Simulation summary

Co3O2F4 [P2_1/c, #14] by r2SCAN+U => average volume per atom 10.8 Å^3/atom
TiReSi [P-62m, #189] by r2SCAN => average volume per atom 14.3 Å^3/atom
CrTiO4 [I41md] by r2SCANh => average volume per atom 9.8 Å^3/atom
KCrF6 [R-3, #148] by r2SCAN+U => average volume per atom 13.8 Å^3/atom
CaSnSe2 [P4/mmm, #123] by r2SCAN+rVV10 => average volume per atom 26.4 Å^3/atom
Tm2IrGa3 [Cm, #8] by r2SCAN => average volume per atom 18.9 Å^3/atom
K2MnV2O7 [P-421m] by r2SCAN+U => average volume per atom 17.1 Å^3/atom
NbCoB2 [Pnma] by r2SCAN => average volume per atom 9.6 Å^3/atom [experiment: volume = 9.72 Å³/atom (diffraction)]
pyroxene CaNiGe2O6 by r2SCAN+U => average volume per atom 11.8 Å^3/atom
K2NaCl3 [P-3m1, #164] by r2SCAN+rVV10 => average volume per atom 27.2 Å^3/atom
ZrTiB4 [P6/mmm, #191] by r2SCAN => average volume per atom 9.4 Å^3/atom
Zr2FeCo3 [R-3m, #166] by r2SCAN => average volume per atom 14.3 Å^3/atom